Computed values

WZ InP
functional: r2SCAN
remark: without LO-TO splitting
top zone-centre optical mode: 332 cm-1
experiment: InP (zinc blende (B3), F-43m): highest zone-centre phonon = 306.9 cm⁻¹ (confocal micro-Raman)

4H-SiC (P63mc), +2.4% biaxial strain in the (0001) plane
functional: GW (G₀W₀@PBEsol)
computed bandgap: 2.88 eV
experiment: unstrained SiC (4H, P63mc): band gap = 3.3 eV (indirect)

orthorhombic CoMnCS (Pmn2₁, #31)
functional: HSEsol
computed bandgap: 0.00 eV

ZnBi (Pbca), +4.5% biaxial strain in the (001) plane
functional: PBEsol
mean atomic volume: 27.4 Å³ per atom
experiment: unstrained ZnBi (P63mc): volume = 33.44 Å³/atom (diffraction)

monoclinic Ge₄SSe₂Te (Pm, #6), +1% (001) biaxial strain
functional: PBEsol
remark: doubtful
CBM effective mass: 0.22 mₑ

tetragonal RbLaZr₂O₆ (P4/mmm, #123)
functional: PBE
remark: without LO-TO splitting
top zone-centre optical mode: 724 cm-1

WMoN2 (P3m1), P3m1 order with 12% unlike pairs
functional: LDA
electronic DOS in a window of about ±0.4 eV centered on the Fermi energy: 0.364 states/eV per atom

orthorhombic SnSi₃Ge₄ (Amm2, #38), -3% (001) biaxial strain
functional: PBEsol
computed bandgap: 0.00 eV